Computed values

crystal	symmetry	system	functional	volume [Å³/atom]	expt.
orthorhombic PtTe<sub>5</sub>	Cmmm	pressurized to 1.5 GPa	optB88-vdW	29.3	-
rhombohedral Sb<sub>2</sub>S<sub>2</sub>Se	R-3m	ε<sub>biax</sub> = -2.25% in the (0001) plane	rVV10	25.6	-
Mg3CdO4	C2/m	-	DFT-PBEsol	10.4	-
InAlCl6	C2	-	HSE06+D3	25.4	-
hexagonal RbZnP	P-6m2	-	MS1	26.6	-
YAuAg	Cmcm	-	vdW-DF-cx	20.9	-
rhombohedral B<sub>5</sub>P<sub>3</sub>Sb<sub>2</sub>	R3m	-	r²SCAN+SOC	14.2	-
tetragonal ScRhAg<sub>2</sub>	I4/mmm	-	MS2	16.5	-
coloradoite (HgTe)	-	ε<sub>biax</sub> = +2.4% in the (001) plane	DFT-r2SCAN	36.0	unstrained HgTe (F-43m): volume = 34.01 Å³/atom (diffraction)
Heusler ZrRu<sub>2</sub>Sn	-	-	DFT-PBEsol	16.4	-
Be5Pt	F-43m	-3.6% biaxial strain in the (001) plane	DFT-r2SCAN	8.3	-
Zr4CN3	Cmmm	-	DFT-r2SCAN	12.3	-
trigonal MgZn<sub>2</sub>S<sub>3</sub>	P3m1	-	PET-OMAD-S (machine-learned potential)	20.3	-
infinite-layer CaCuO<sub>2</sub>	-	ε<sub>biax</sub> = +0.8% in the (110) plane	DFT-PBEsol	11.6	-
CuAuSn	I4mm	-	DFT-PBEsol	17.4	-
monoclinic Ag<sub>2</sub>CO<sub>3</sub>	P2<sub>1</sub>/m	-	DFT-r2SCAN	12.5	volume = 12.57 Å³/atom (diffraction)